First-principles data

formula  symmetry  case  method  mean atomic volume [Å³/atom]  observed
SrMnO3  C2221  -  r2SCAN+U  11.7  SrMnO3 (P63/mmc): volume 11.64 Å³/atom (diffraction)
tin(II) nitride (Sn3N2)  P-3m1  no spin  r2SCAN+rVV10  18.2  -